Calculated properties

Within HSE06@PBE, hexagonal CsCdBr3 (+2% uniaxial strain along [11-20]) is found to have a theoretical direct band gap of 3.960 eV. When unstrained CsCdBr3 (P63/mmc) is measured, the optical gap is 4.1 eV (experimental value quoted from earlier work).

Within PW91, metacinnabar (HgS) is found to have a modulus of rigidity (Hill average) of 15.41 GPa, a Hill-averaged Young's modulus of 41.98 GPa, an elastic stiffness coefficient c11 of 61.45 GPa, an elastic stiffness coefficient c12 of 45.41 GPa, an elastic stiffness coefficient c44 of 23.81 GPa and a polycrystalline Poisson's ratio ν (Hill average) of 0.362. When HgS (F-43m) is measured, the C11 is 81.3 GPa (β, 300 K), the C12 is 62.2 GPa (β, 300 K) and the C44 is 26.4 GPa (cubic).

As3InS3Se3 (#160) was studied in PBE+D3(BJ) (remark: doubtful: the gap is so narrow that the bands may be inverted), where its hole effective mass (harmonic mean over directions) equals 1.285 mₑ.

A two-dimensional structure of WSSe (+2.4% biaxial strain in its plane) was studied in PBE (remark: doubtful), where its CBM depth below vacuum equals 4.35 eV.

Within PBEsol, ordered Zr0.5Ti0.5Si2 (#22) (+2% uniaxial strain along [001]) is found to have a length of lattice vector a of 4.900 Å, a b-axis lattice constant of 8.409 Å, a unit cell dimension c of 8.900 Å, a mass density of 4.554 g/cm^3, an average nearest-neighbour interatomic distance of 2.620 Å and a shortest Ti nearest-neighbour distance of 2.649 Å.

NbOS (#65) (at 8 GPa) was studied in MACE-MPA-0 (machine-learned potential), where its volume equals 15.2 Å3/atom.

Within GLLB-SC, PbSnF2Cl2 (#99) is found to have an effective mass of electrons of 0.50 mₑ.

Within LAK, GaGeSiO6 (P2) is found to have a D(E) averaged from about 0.2 eV below to about 0.2 eV above E_F of 0.871 states/eV per atom.

Within PET-OMat-S (machine-learned potential), ilmenite CdSnO3 (R-3) is found to have a volume of 13.6 Å3/atom.

Within r2SCAN, InCu7O4 (#12) is found to have a ΔE_f of -0.49 eV per atom.

beta-cristobalite SiO2 (I-42d) (+1% biaxial strain in the (001) plane) was studied in Vashishta (force field), where its strain-induced change in total energy equals 0.361 meV per atom and its average in-plane stress (tensile positive) equals 0.397 GPa.

Within PBEsol, C15 ZrV2 (Fd-3m) is found to have a D(E) averaged from about 0.2 eV below to about 0.2 eV above E_F of 1.854 states/eV per atom, a modulus of rigidity (Hill average) of 13.50 GPa, a Hill-averaged Young's modulus of 39.33 GPa, an elastic stiffness coefficient c11 of 175.4 GPa, an elastic stiffness coefficient c12 of 139.1 GPa and an elastic stiffness coefficient c44 of 11.04 GPa. When ZrV2 (Fd-3m) is measured, the Young's modulus is 54.5 GPa (resonant ultrasound spectroscopy).

Within PBEsol, SrAl2HfO6 (#123) (at 15 GPa) is found to have a relative change in volume ΔV/V_0 of -6.127 %.

Within SevenNet-0 (machine-learned potential), a two-dimensional structure of GeBiSbTe4 is found to have a lowest optical phonon frequency at Γ (imaginary shown as negative) of 27.60 cm⁻¹.

Within PBEsol, V2HfSi (#225) (+3% uniaxial strain along [001]) (remark: doubtful) is found to have a D(E) averaged from about 0.2 eV below to about 0.2 eV above E_F of 0.966 states/eV per atom, a mean Fermi velocity ⟨v_F⟩ of 1.939 10⁵ m/s, a strain-induced change in total energy of 1.644 meV per atom and an axial stress under uniaxial loading (tensile positive) of 1.250 GPa.

MnTiO3 (R3c) (+1.5% biaxial strain in the (0001) plane) was studied in rigid-ion Morse (force field), where its strain-induced change in total energy equals 5.379 meV per atom and its average in-plane stress (tensile positive) equals 5.255 GPa.